Experimentally, Cs2AgBiCl6 (Fm-3m) has an ionisation energy of 6 eV (film, UPS).
Task: estimate the r²SCAN result for the elpasolite Cs₂AgBiCl₆(111) surface.
Answer: ionization potential 5.8 eV

Q: What does r²SCAN+rVV10 give for the tetragonal LiBiMgO₄(110) surface (space group P4₁22, No. 91)?
A: The ionization potential is 6.5 eV.

Q: What does DD-RSH-CAM with spin-orbit coupling give for orthorhombic Be₂GaGeSiN₅ (space group C222₁, No. 20)?
A: The computed excess of the least direct gap over the band gap by DD-RSH-CAM is 0.00 eV.

Task: estimate the r²SCAN result for the trigonal V₄C₃S₂(0001) surface (space group P3̄m1, No. 164) (remark: on (0001), next to S).
Answer: barrier to splitting gaseous H2O in r2SCAN 3.06 eV, barrier to splitting adsorbed H2O in r2SCAN 3.17 eV, transition-state energy for splitting H2O in r2SCAN 3.06 eV and energy of H2O's fragments side by side in r2SCAN 3.04 eV

Task: estimate the r²SCAN result for orthorhombic Cu₂₄Al₇Sb (space group Imm2, No. 44).
Answer: net magnetic moment 0.0 μB per atom

Q: What does r²SCAN give for orthorhombic ordered K₀.₅Na₀.₅C (space group Pnma, No. 62)?
A: The density is 1.88 g/cm³, the energy above competing phases is 131 meV/atom and the cohesive energy is 4.19 eV/atom.

Q: What does r²SCAN+rVV10 give for zincblende ZnPo?
A: The shear modulus is 20 GPa and the Young's modulus is 52 GPa.

Task: estimate the r²SCAN result for triclinic K₂ZrO₂(O₂) (space group P1̄, No. 2).
Answer: hole self-trapping energy 1.50 eV, depth of the self-trapped hole's level 3.10 eV and depth of the level of a hole self-trapped on O 3.10 eV

Q: What does r²SCAN+rVV10 give for CsZnI3 (space group Cmc21)?
A: The net magnetic moment is 0.0 μB per atom.

Q: What does r²SCAN, without spin-orbit coupling, over all directions give for BaGa4O7 (space group P63/m)?
A: The mean electron effective mass is 0.32 electron masses.

Task: estimate the r²SCAN result for the tetragonal LaScSb(001) surface (space group I4/mmm, No. 139).
Answer: surface energy 0.7 J/m²

Task: estimate the r²SCAN result for tetragonal Y₂AlSi₂ (space group P4/mbm, No. 127).
Answer: shear modulus 68 GPa and Young's modulus 165 GPa